{"compound": "Co3NiSi4", "space_group": "R3, no. 146", "method": "PBEsol", "density of states within about 0.4 eV of the Fermi level [states/eV per atom]": 0.345}
{"compound": "ordered Hf0.5Ti0.5O2", "space_group": "I-4m2, no. 119", "system": "(100) slab, 3.9 Å thick layer", "method": "HSEsol", "calculated band gap [eV]": 5.44, "observed": "Hf0.5Ti0.5O2 (orthorhombic, Pbcn): optical gap = 3.42 eV (film, as deposited, indirect allowed transition, XPS Hf:Ti 0.48:0.52, optical absorption)"}
{"compound": "NaCl", "system": "slab model of the (001) surface, thickness ≈ 14 Å, Ag substituted for the outermost Na", "method": "HSE06@PBE", "calculated band gap [eV]": 3.20}
{"compound": "HfSnZr2O8", "system": "isolated sheet", "method": "revPBE", "remark": "doubtful: it includes the strain energy of another functional's geometry", "formation energy [eV/atom]": -2.58}
{"compound": "ordered RuP0.5As0.5", "space_group": "Pmc21, no. 26", "system": "(010) slab, 13.0 Å thick layer", "method": "PBE", "work function [eV]": 4.16}
{"compound": "Ta2NbGe6", "space_group": "C222, no. 21", "method": "PBE", "remark": "doubtful: it includes the strain energy of another functional's geometry", "energy of mixing from TaGe2 and NbGe2 in the P3212 structure [meV/atom]": -0.935}
{"compound": "Sc2GaN3", "space_group": "Immm", "system": "(010) surface, 8.9 Å film", "method": "PBEsol", "electron affinity [eV]": 3.23}
{"compound": "Mg2ZnO3", "space_group": "P-3m1, no. 164", "system": "biaxial ε∥ = +3% in (0001) ∥ {111}_cubic", "method": "LDA", "calculated widest gap near the Fermi level [eV]": 2.848, "calculated gap between filled and empty levels [eV]": 2.848}
{"compound": "SnGeSSe", "space_group": "Pmc21, no. 26", "system": "isolated sheet, 2-layer stack", "method": "rev-vdW-DF2", "remark": "doubtful", "ionization potential [eV]": 5.04}
{"compound": "Li4Ag2InBi", "space_group": "R3m, no. 160", "system": "neutral lithium antisite on the silver site (LiAg) (next to 1 Bi, 3 In and 10 Li), 32-atom host supercell", "method": "r2SCAN", "density of states within about 0.4 eV of the Fermi level [states/eV per atom]": 0.247}
{"compound": "InAlAsSb", "space_group": "R3m, no. 160", "method": "r2SCAN", "remark": "doubtful: it includes the strain energy of another functional's geometry", "formation energy [eV/atom]": -0.35}
{"compound": "SnGeBi4Te8", "space_group": "C2/m, no. 12", "system": "isolated sheet, 1 ML", "method": "rVV10", "cleavage energy [J/m2]": 0.42}
{"compound": "GaBP2", "space_group": "R3m, no. 160", "method": "PET-OMat-S (machine-learned potential)", "remark": "without LO-TO splitting", "highest zone-center phonon [cm-1]": 709}
{"compound": "SnPtS2Se2", "space_group": "C2/m, no. 12", "system": "isolated sheet, 2-layer stack", "method": "PBE+D3(BJ)", "electron affinity [eV]": 4.95}
{"compound": "β-BeO", "system": "gallium dopant on a beryllium site (GaBe), 1 out of 16", "method": "LDA", "remark": "doubtful: the moment doesn't fit the electron count, so bands are partly filled on this k-mesh", "calculated widest gap near the Fermi level [eV]": 4.694, "calculated gap between filled and empty levels [eV]": 0.000, "observed": "undoped BeO (P63mc): band gap = 10.6 eV"}
{"compound": "MgZnW2O8", "space_group": "P2, no. 3", "system": "niobium dopant on a tungsten site (NbW) (site 2 of 2), 1 out of 4", "method": "PBE", "net spin moment of the cell [μB]": 0.999, "largest spin moment on one atom [μB]": 0.114}
{"compound": "Zr2WTiSe8", "space_group": "P2/m, no. 10", "system": "isolated sheet, 1 ML", "method": "rev-vdW-DF2", "formation energy [eV/atom]": -0.91}
{"compound": "ordered Sr0.5Ca0.5O", "space_group": "P-6m2, no. 187", "system": "(11-20) slab, 6.8 Å thick layer", "method": "HSE06+D3(BJ)", "calculated smallest direct gap [eV]": 1.821}
{"compound": "4Hc-TaSe2", "space_group": "P63mc, no. 186", "system": "isolated sheet, 2-layer stack", "method": "PBE+D3(BJ)", "work function [eV]": 5.41, "observed": "TaSe2 (P63/mmc): work function = 5.5 eV (film, 4 layers, in-situ ultraviolet photoemission)"}
{"compound": "Zn3S2Se", "space_group": "P21, no. 4", "system": "neutral selenium antisite on the sulfur site (SeS) (site 2 of 2), 24-atom host supercell, chemical potentials taken from the elemental phases", "method": "PBEsol", "formation energy [eV]": 0.33}
{"compound": "ordered HgS0.5Se0.5", "space_group": "Cm, no. 8", "system": "(010) slab, 4.3 Å thick layer", "method": "PBE", "remark": "doubtful: it includes the strain energy of another functional's geometry", "surface energy [J/m2]": 0.07}
{"compound": "TlGaSe2", "space_group": "P-6m2, no. 187", "system": "neutral interstitial hydrogen atom (H_{i}), 32-atom host supercell", "method": "PBE+D3(BJ)", "largest shift of a host atom [Å]": 1.599}
{"compound": "TaWN2", "space_group": "P3m1, no. 156", "system": "(11-20) slab, 4.5 Å thick layer", "method": "PBE", "work function [eV]": 3.52}
{"compound": "ordered InSe0.5S0.5", "space_group": "P3m1, no. 156", "system": "isolated sheet, 2-layer stack", "method": "PET-MAD-S 1.6+D3(BJ) (machine-learned potential)", "cleavage energy [J/m2]": 0.31}
{"compound": "skippenite (Bi2Se2Te)", "system": "isolated sheet, 1 ML", "method": "RPBE+D3", "electron affinity [eV]": 4.71}
{"compound": "WMoSTe3", "space_group": "P3m1, no. 156", "system": "neutral molybdenum monovacancy (VMo), 24-atom host supercell, chemical potentials taken from the elemental phases", "method": "rVV10", "formation energy [eV]": 3.18}
{"compound": "ordered CdSe0.5S0.5", "space_group": "P-4m2, no. 115", "method": "PBE+D3", "shear modulus (Hill average) [GPa]": 15.11, "Young's modulus (Hill average) [GPa]": 41.54, "energy of mixing from CdSe and CdS in the F-43m structure [meV/atom]": 5.780, "Poisson's ratio (Hill average)": 0.374, "longitudinal speed of sound in a polycrystal [km/s]": 3.821, "transverse speed of sound in a polycrystal [km/s]": 1.712}
{"compound": "ordered CsI0.5Br0.5", "space_group": "P4/mmm, no. 123", "method": "MS2", "energy of mixing from CsBr and CsI in the Pm-3m structure [meV/atom]": 16.47}
{"compound": "AlInO3", "space_group": "P63/mmc, no. 194", "system": "(10-10) slab, 11.3 Å thick layer", "method": "r2SCAN", "calculated band gap [eV]": 1.90}
{"compound": "GaBNSb", "space_group": "P3m1, no. 156", "method": "PBE+D2", "density of states within about 0.2 eV of the Fermi level [states/eV per atom]": 0.128}
{"compound": "Si2GeN4", "space_group": "P21/m, no. 11", "system": "(010) slab, 6.0 Å thick layer", "method": "PBE", "calculated band gap [eV]": 1.53}
{"compound": "Bi3SbTe6", "space_group": "Pm, no. 6", "system": "isolated sheet, 2-layer stack", "method": "PBE+D3(BJ)", "mean distance to the nearest neighbour [Å]": 3.061, "height between the outermost atoms [Å]": 17.68, "mean spacing of the layers [Å]": 10.15}